Computed values

GeSn5 in P3m1, trigonal, uniaxially strained by -4.5% along [0001]
functional: PET-OMAD-S (machine-learned potential)
average volume per atom: 32.1 Å³ per atom

CaCu5 in F-43m
functional: MACE-MPA-0 (machine-learned potential)
average volume per atom: 14.9 Å³ per atom

SnGe4Si in Imm2, orthorhombic, (001)-plane biaxial strain: -2%
functional: GFN1-xTB (tight binding)
average volume per atom: 24.7 Å³ per atom

Y2S2Se in P-3m1
functional: PBE+D3(BJ)
average volume per atom: 32.1 Å³ per atom

LuOI in P4/nmm, tetragonal, (001)-plane biaxial strain: -1%
functional: PBE+D3(BJ)
average volume per atom: 22.2 Å³ per atom
experiment: unstrained LuOI (P4/nmm): volume 22.80 Å³/atom (293 K, diffraction)

Sn2Zr3CGe4 in Imm2
functional: r²SCAN
average volume per atom: 25.7 Å³ per atom

Ga2In2NAs3 in Pm, monoclinic, (100)-plane biaxial strain: +0.5%
functional: LDA
average volume per atom: 21.5 Å³ per atom

ScSn2TaO6 in Pmm2
functional: MACE-MPA-0 (machine-learned potential)
average volume per atom: 14.6 Å³ per atom

Hg3SO6 in P3121, trigonal
functional: r²SCAN+D3(BJ)
average volume per atom: 14.6 Å³ per atom
experiment: Hg3SO6 (P31): volume 14.37 Å³/atom (diffraction)

Ga2InBN4 in Pm, monoclinic
functional: GGA-PBE
average volume per atom: 11.0 Å³ per atom

NbTaCN in Pm, monoclinic
functional: SevenNet-l3i5 (machine-learned potential)
average volume per atom: 11.4 Å³ per atom

zinc tin oxide (ZnSn5O6) in P4mm, tetragonal
functional: PBE+D3(BJ)
average volume per atom: 17.3 Å³ per atom

SrI2 in Fm-3m
functional: GGA-PBE
average volume per atom: 43.7 Å³ per atom
experiment: SrI2 (Pbca): volume 41.18 Å³/atom (diffraction)

Pd5SiSn in R3m, rhombohedral, pressure: 4 GPa
functional: PET-MAD-S 1.6 (machine-learned potential)
average volume per atom: 15.4 Å³ per atom

periclase (MgO)
functional: GGA-PBE
average volume per atom: 9.6 Å³ per atom
experiment: volume 9.34 Å³/atom (diffraction)

Pb2BiNbO6 in Amm2, -1% biaxial strain in the (010) plane
functional: GGA-PBE
average volume per atom: 18.1 Å³ per atom

silver selenide (Ag2Se) in Fm-3m, cubic, (001)-plane biaxial strain: +1.2%
functional: r²SCAN
average volume per atom: 21.8 Å³ per atom
experiment: unstrained Ag2Se (P212121): volume 19.86 Å³/atom (290 K, diffraction)

B2 YZn in Pm-3m
functional: GGA-PBE
average volume per atom: 23.1 Å³ per atom
experiment: volume 22.90 Å³/atom (diffraction)

ordered Si0.5Ge0.5 in P3m1, trigonal
functional: r²SCAN
average volume per atom: 21.3 Å³ per atom

lead mercury iodide (Pb2HgI6) in P3m1, trigonal
functional: rev-vdW-DF2
average volume per atom: 40.6 Å³ per atom

potassium platinum fluoride (K2PtF6) in P-3m1, trigonal
functional: PET-MAD-S 1.6+D3(BJ) (machine-learned potential)
average volume per atom: 14.3 Å³ per atom
experiment: volume 14.81 Å³/atom (diffraction)

Re2Pb in I4/mmm
functional: GGA-PBEsol
average volume per atom: 18.1 Å³ per atom

Zn4SnS3Se2 in R3m, rhombohedral
functional: GGA-PBEsol
average volume per atom: 22.7 Å³ per atom

AlN in Fm-3m, -1.5% biaxial strain in the (110) plane
functional: CHGNet 0.3.0 (machine-learned potential)
average volume per atom: 8.2 Å³ per atom
experiment: unstrained AlN (P63mc): volume 10.43 Å³/atom (diffraction)